* magnesium germanium nitride (MgGeN2) (P3m1), (11-20) facet, 9.6 Å slab: GGA-PBEsol ionization potential 4.86 eV
* GaInSSe (R3m), nanosheet, 2 monolayers: DFT-LDA (remark: doubtful) ionization potential 6.24 eV
* Sb2Se3 (Pnma), sheet, 1 layer: DFT-LDA ionization potential 5.24 eV [lab value: Sb2Se3 (orthorhombic, Pbnm setting, Pnma): ionisation energy 5.13 eV ((100) face, XPS valence band edge and secondary electron cut-off)]
* yttrium niobate (YNbO4) (P2/c), (001) facet, 10.5 Å slab: GGA-PBEsol ionization potential 7.22 eV
* CdSnPSb (R3m), (11-20) surface, 6.6 Å film: PBE+D3 ionization potential 4.98 eV
* In2GaAsSb2 (Imm2), (010) surface, 20.2 Å film: PBE+D3 (remark: doubtful: the k-points may have missed a band edge, or a crossing of bands) ionization potential 4.54 eV
* AlPO4 (P21), (001) surface, 13.5 Å film: WC ionization potential 7.84 eV
* AlGaNP (R3m), (11-20) facet, 6.9 Å slab: DFT-LDA ionization potential 4.89 eV
* LiBeAs (P4/nmm), (100) surface, 5.6 Å film: GGA-PBEsol ionization potential 4.29 eV
* GaInPAs (P3m1), (11-20) facet, 4.1 Å slab: PBE+D3 ionization potential 5.55 eV
* B2AlP2As (P3m1), (11-20) facet, 3.5 Å slab: HSE ionization potential 6.05 eV
* BiSbSeTe2 (R3m), sheet, 2 layers: HSE (remark: doubtful) ionization potential 5.28 eV
* AlInN2 (P3m1), (11-20) facet, 5.0 Å slab: revPBE+D3(BJ) ionization potential 5.03 eV
* alpha-PtO2 (P-3m1), sheet, 2 layers: rev-vdW-DF2 ionization potential 7.20 eV
* InGaS2 (R3m), sheet, 2 layers: r²SCAN+D3(BJ) (remark: doubtful) ionization potential 5.91 eV
* 2H-tungsten telluride, nanosheet, thickness 1 layer: vdW-DF-cx ionization potential 4.86 eV